## SrMn2Te3 (space group P-3m1, #164)
DFT (PBEsol) results
remark: not the ground state
atomic volume: 27 A^3/atom

## β-Li3TaO4 (space group C2/c), +2% uniaxial strain along [001]
DFT (PBEsol) results
atomic volume: 9 A^3/atom
experiment: unstrained Li3TaO4 (C2/c): volume 9.39 Å³/atom (diffraction)

## CH3Cl3Sn (space group Pnma)
r2SCAN+D3(BJ) results
atomic volume: 19 A^3/atom
experiment: volume 20.38 Å³/atom (293 K, diffraction)

## Fe2PtAu3Ir2 (space group Pmmm), -1.6% biaxial strain in the (010) plane
DFT (PBEsol) results
atomic volume: 15 A^3/atom